vacancy-ordered double perovskite Cs2TeBr6 | HSE | theoretical band gap 2.8 eV; vs experiment: optical gap 2.68 eV (powder, UV-visible absorption)
Cu2GaAlO4 (space group No. 44), Hg(Cu) defect (site 2 of 3), 1/8 substitution | DD-r2SCANH (remark: doubtful) | theoretical widest gap near the Fermi level 1.283 eV; vs experiment: undoped CuAl0.5Ga0.5O2 (alloy, R-3m): band gap 2.84 eV (optical absorption)
Hf5Ge3 (space group No. 193) | BEEF-vdW | density of states within about 0.4 eV of the Fermi level 0.510 states/eV per atom
Sc3RuAl3Sn2 (space group No. 189) | SevenNet-l3i5 (machine-learned potential) | volume 19 Å³ per atom
Mg5Al9 (space group R-3m), Zn substituting for Al (site 1 of 3), 1 in 36 | r²SCAN | density of states within about 0.4 eV of the Fermi level 0.388 states/eV per atom
TaS2 (space group No. 166), Br(S) defect (site 2 of 2), 1/16 substitution | LDA | density of states within about 0.4 eV of the Fermi level 0.460 states/eV per atom
HfZrSn2S8 (space group No. 10), Cu(i)^0 defect, 24-atom supercell, elemental reference states | vdW-DF-C09 (remark: doubtful: it includes the strain energy of another functional's geometry) | formation energy -0.5 eV
Ga3Al2P2Sb3 (space group No. 160), (11-20) surface, 4.1 Å slab | LDA | electron affinity 3.9 eV